Task: estimate the PBEsol result for SnGe$_2$SiO$_8$ (space group C2/m).
Answer: mean atomic volume 9.6 Å³/atom

Task: estimate the SCAN result for the titanium platinum silicide TiPt$_6$Si$_6$ (space group P6/mmm) (at 10 GPa) (remark: doubtful).
Answer: mean atomic volume 14.2 Å³/atom

Task: estimate the PBE result for the niobium ruthenium oxide NbRuO$_4$ (space group Cmmm).
Answer: mean atomic volume 11.5 Å³/atom

Q: What does PET-OMAD-S+D3(BJ) (machine-learned potential) give for the silver gallium aluminum oxide Ag$_2$GaAlO$_4$ (space group C2/m) (at 20 GPa)?
A: The mean atomic volume is 9.6 Å³/atom.

Task: estimate the PBE result for AlMn$_6$BSb (space group P$\bar{6}$) (spins ferromagnetic).
Answer: mean atomic volume 12.6 Å³/atom

In experiments on TiZn3 (Pm-3m), the volume is 15.20 Å³/atom (diffraction).
Task: estimate the PBEsol result for L12 TiZn3 (space group Pm-3m).
Answer: mean atomic volume 14.3 Å³/atom

Task: estimate the PET-OMAD-S (machine-learned potential) result for the hafnium aluminum titanium carbide Hf$_2$AlTiC$_4$ (space group Pmmm) (+0.5% uniaxial strain along [100]).
Answer: mean atomic volume 11.3 Å³/atom

When MgSiO3 (Pbca) is measured, the volume is 10.39 Å³/atom (diffraction).
Task: estimate the r2SCAN result for MgSiO$_3$ (space group R3c).
Answer: mean atomic volume 8.4 Å³/atom

Q: What does GFN1-xTB (tight binding) give for CuAu-I Ga$_{0.5}$Al$_{0.5}$As?
A: The mean atomic volume is 22.8 Å³/atom.

Q: What does AM05 give for CuAsSe$_2$ (space group P$\bar{4}$m2) (remark: doubtful: it relaxed to a cell whose proportions differ from the given one's by over 8%)?
A: The mean atomic volume is 24.5 Å³/atom.

Q: What does LDA give for AlBN$_2$ (space group P$\bar{6}$m2)?
A: The mean atomic volume is 10.7 Å³/atom.

Q: What does rigid-ion Morse (force field) give for the barium strontium zirconium oxide BaSrZr$_2$O$_6$ (space group Amm2) (started as Amm2) (remark: doubtful)?
A: The mean atomic volume is 14.6 Å³/atom.

Experimentally, unstrained MnTiO3 (R-3) has a volume of 10.89 Å³/atom (diffraction).
Q: What does MACE-MPA-0 (machine-learned potential) give for pyrophanite (MnTiO3) (space group R-3) (+1% uniaxial strain along [0001])?
A: The mean atomic volume is 11.5 Å³/atom.

Measurements on SnAu (P63/mmc) find a volume of 22.35 Å³/atom (diffraction).
Task: estimate the r2SCAN result for delta-SnAu.
Answer: mean atomic volume 23.0 Å³/atom

Measurements on unstrained PdTe2 (P-3m1) find a volume of 23.90 Å³/atom (113 K, diffraction).
Task: estimate the r2SCAN result for the palladium telluride PdTe$_2$ (space group P$\bar{3}$m1) (+3.6% biaxial strain in the (0001) plane).
Answer: mean atomic volume 25.8 Å³/atom

Experiment gives WN (P-6m2) at ambient pressure a volume of 10.23 Å³/atom (diffraction).
Task: estimate the PBE result for hexagonal WN (space group P$\bar{6}$m2) (at 16 GPa).
Answer: mean atomic volume 9.9 Å³/atom